Calculated properties

1. Gd2S3-type Y2O3, -1% strain applied along the [010] axis: PET-OMat-S (machine-learned potential) mean atomic volume 13.0 Å^3/atom [expt.: unstrained Y2O3 (Ia-3): volume 14.87 Å³/atom (diffraction)]
2. Ti6PtAl2 intermetallic (P-62m): PBEsol mean atomic volume 16.4 Å^3/atom
3. ScBiS (scandium bismuth sulfide) (P4/nmm): r²SCAN mean atomic volume 23.7 Å^3/atom
4. MoMnBr5 (molybdenum manganese bromide) (C2/c): r²SCAN mean atomic volume 31.7 Å^3/atom
5. Na2ThSb2 (P-3m1): PBEsol mean atomic volume 30.9 Å^3/atom
6. CaRhCoP2 (I-4m2), +0.75% biaxial strain in the (100) plane: PET-OMat-S (machine-learned potential) mean atomic volume 15.2 Å^3/atom
7. ScGeTe4 (Cmc21), at 1.5 GPa: rev-vdW-DF2 mean atomic volume 27.8 Å^3/atom
8. HgCoC4N4Se4 (I-4), (001) biaxial strain, ε = +1.6%: r²SCAN (remark: doubtful: it relaxed to a cell whose proportions differ from the given one's by over 8%) mean atomic volume 22.2 Å^3/atom [expt.: unstrained HgCoC4N4Se4 (I-4): volume 21.00 Å³/atom (213 K, diffraction)]